Calculated properties

We ran HSE06@PBE on the (110) surface of zinc-blende AlAs (F-43m) (14.1 Å film) and found that its calculated lowest direct bandgap is 2.086 eV. As measured, bulk AlAs (F-43m) has a smallest direct gap of 3.02 eV (300 K).
We ran PBE0@PBE on calcium oxide(110) surface (3.4 Å film) and found that its calculated lowest direct bandgap is 4.428 eV. In the lab, bulk CaO (NaCl type, Fm-3m) shows a smallest direct gap of 6.88 eV (single crystal, 2 K, direct gap at X point).
We ran PBE+D3(BJ) on orthorhombic cesium lead bromide(010) surface (Pnma) (4.5 Å film) and found that its calculated lowest direct bandgap is 3.925 eV.
We ran r²SCAN+D3(BJ) on a sheet of BiSbTe₃ (R3m) (2 layers) and found that its calculated lowest direct bandgap is 0.620 eV.
When the (10-10) surface of wurtzite AlN (P63mc) (5.4 Å film) is calculated with PBE0@PBE, the calculated lowest direct bandgap is 4.636 eV. Measurements on bulk AlN (adamantine, P63mc) find a band gap of 6.2 eV (300 K).
When fergusonite yttrium tantalate(010) surface (C2/c) (11.1 Å film) is calculated with BLYP, the calculated lowest direct bandgap is 3.706 eV. In the lab, bulk YTaO4 (C2/c) shows an optical gap of 5.0 eV (single crystal, absorption edge from Tauc plots of polarized transmittance).
We ran r²SCAN on CuPt-ordered GaInP₂(11-20) surface (R3m) (8.0 Å film) and found that its calculated lowest direct bandgap is 2.007 eV. In experiments on bulk Ga0.5In0.5P (CuPt-ordered, R3m), the band gap is 1.85 eV (298 K, ordered alloy, smallest gap observed).
We ran HSE06@PBE on Al₂AsGa₂P₃(010) surface (Cm) (9.8 Å film) and found that its calculated lowest direct bandgap is 2.501 eV.
We ran HSE on a sheet of MoTe₄W (Cm) (4 layers) and found that its calculated lowest direct bandgap is 1.286 eV.
When the (110) surface of Pb6S3SeTe2 (P2/m) (7.6 Å film) is calculated with PBE0@PBE, the calculated lowest direct bandgap is 1.984 eV.
When C₂SiZr(11-20) surface (R3m) (8.2 Å film) is calculated with HSE, the calculated lowest direct bandgap is 1.500 eV.
When the (010) surface of GaNbO4 (Cmmm) (6.7 Å film) is calculated with HSE06@PBE, the calculated lowest direct bandgap is 4.842 eV.
We ran PBE0@PBE on alpha-PbO2-type germanium dioxide (Pbcn) and found that its calculated lowest direct bandgap is 3.875 eV. Measurements on GeO2 (rutile, P42/mnm) find a band gap of 4.68 eV (10 K, optical absorption).
When trigonal lithium niobate(11-20) surface (5.1 Å film) is calculated with HSE06@PBE, the calculated lowest direct bandgap is 5.506 eV. When bulk LiNbO3 (R3c) is measured, the smallest direct gap is 4.12 eV (optical absorption).
When a (001) film of silica (about 9 Å thick, with Se for the outermost O) is calculated with rev-vdW-DF2, the calculated lowest direct bandgap is 2.325 eV.
When the (11-20) surface of Al4N3P (P3m1) (4.9 Å film) is calculated with r²SCAN, the calculated lowest direct bandgap is 2.042 eV.
We ran HSE06@PBE on fluorite-type strontium chloride(111) surface (Fm-3m) (4.0 Å film) and found that its calculated lowest direct bandgap is 6.535 eV. As measured, bulk SrCl2 (Fm-3m) has a band gap of 7.5 eV (Cl K and L2).
When zinc-blende silicon carbide(110) surface (4.6 Å film, hydrogen-capped) is calculated with GLLB-SC, the calculated lowest direct bandgap is 4.712 eV. Experiment gives bulk SiC (3C, F-43m) a smallest direct gap of 6.0 eV (298 K).
When GeSi(10-10) surface (P6₃mc) (13.6 Å film, hydrogen-capped) is calculated with HSE06@PBE, the calculated lowest direct bandgap is 1.258 eV.
When lithium thiogallate(10-10) surface (P-3m1) (9.2 Å film) is calculated with PBE+D3(BJ), the calculated lowest direct bandgap is 1.760 eV. Experiment gives bulk LiGaS2 (orthorhombic Pna21) a band gap of 4.15 eV (single crystal, optical absorption).
We ran GGA-PBE on the (100) surface of SnGeO4 (P-421m) (9.3 Å film) and found that its calculated lowest direct bandgap is 1.509 eV.
When zinc telluride(10-10) surface (P6₃mc) (11.1 Å film) is calculated with HSE06@PBE, the calculated lowest direct bandgap is 2.172 eV. As measured, bulk ZnTe (F-43m) has a band gap of 2.26 eV.
We ran PBE+D3(BJ) on a sheet of MoSTe (R3m) (2 layers) (remark: doubtful: the gap is so narrow that the bands may be crossed or inverted) and found that its calculated lowest direct bandgap is 0.464 eV.
When a sheet of Br₄Nb₂S₃Se (Cm) (2 layers) is calculated with PBE+D3(BJ), the calculated lowest direct bandgap is 1.251 eV.
We ran GGA-PBE on Pb₂SSe (R-3m) and found that its calculated lowest direct bandgap is 0.461 eV. When PbS0.5Se0.5 (alloy, Fm-3m) is measured, the band gap is 0.33 eV (300 K).
We ran vdW-DF2 on Al₃As₂Sb(11-20) surface (P3m1) (10.3 Å film) and found that its calculated lowest direct bandgap is 1.007 eV.
When wurtzite gallium phosphide (P6₃mc) is calculated with GGA-PBEsol, the calculated lowest direct bandgap is 1.242 eV. Measurements on GaP (P63mc) find a band gap of 2.19 eV (nanostructure, film, 10 K, photoluminescence excitation).
We ran PBE+D3(BJ) on Hg₂S₂SeZn(11-20) surface (P3m1) (10.4 Å film) and found that its calculated lowest direct bandgap is 0.784 eV.
We ran rev-vdW-DF2 on a sheet of ε-gallium telluride (2 layers) and found that its calculated lowest direct bandgap is 1.167 eV. In the lab, GaTe (P63/mmc) shows a smallest direct gap of 1.45 eV (film, optical transmission).
We ran PBEsol+D3 on a sheet of β-gallium(II) sulfide (P6₃/mmc) (1 layer) and found that its calculated lowest direct bandgap is 2.676 eV. As measured, bulk GaS (P63/mmc) has a smallest direct gap of 2.83 eV (single crystal, 298 K, E0 reflection peak at zone centre, possibly excitonic, same for both polarizations).
When Hg₄S₅Zn(11-20) surface (R3m) (6.2 Å film) is calculated with HSE06+D4, the calculated lowest direct bandgap is 1.901 eV.
When HfSiC2 (R3m) is calculated with HSE06@PBE, the calculated lowest direct bandgap is 2.117 eV.